Within LDA, SrHfS₃ in R3̄ is found to have a hole mass (harmonic mean over directions) of 0.593 m_e. K₄ThS₄ in C2/m was studied in mBEEF (remark: doubtful: it includes the strain energy of another functional's geometry), where its formation energy equals -1.64 eV/atom. Ti₄MnCu in P4/mmm was studied in PET-OMat-S (machine-learned potential), where its formation energy equals -0.14 eV/atom. Within MACE-MPA-0 (machine-learned potential), CeTi₂B₂ in I4/mmm is found to have a formation energy of -0.32 eV/atom. Within r²SCAN+D3(BJ), C₁₄H₄Cl₆N₄ in P1̄ is found to have a bulk modulus of 13 GPa. InNbPt₂ in P4/mmm was studied in SCAN+rVV10, where its formation energy equals -0.66 eV/atom. Experimentally, Ba2LuRuO6 (Fm-3m) has an ordered moment of 2.06 μB (powder, for Ru, neutron diffraction). Ba₂LuRuO₆ in P4/mmm was studied in r2SCAN, where its density of states within about 0.2 eV of the Fermi level equals 0.220 states/eV per atom and its largest spin moment on one atom equals 1.937 μB. Within HSE06, Na2Se5 in C2/m (+0.75% shear strain between [001] and [010]) is found to have a mean distance to the nearest neighbour of 2.590 Å, a shortest distance from Na to its first shell of neighbours of 3.025 Å and a longest distance from Na to its first shell of neighbours of 3.616 Å. EuHg in Pm3̄m (relaxed from the CsCl structure type) was studied in PBEsol+D3(BJ)+U, where its net magnetic moment equals 3.59 μB/atom. Within rMS-RPBEl, ordered Fe₃Ga₀.₅In₀.₅ in P4/mmm is found to have a volume of 12.8 Å³/atom. Nb3MoRu2 in P4/mmm (+0.75% uniaxial strain along [001]) was studied in PBEsol (remark: doubtful: the k-mesh, or the interpolation on it, may be too coarse), where its density of states within about 0.2 eV of the Fermi level equals 0.784 states/eV per atom. Within PBEsol, Hg2NCl in P63/mmc (remark: without LO-TO splitting) is found to have a highest zone-center phonon frequency of 725 cm-1.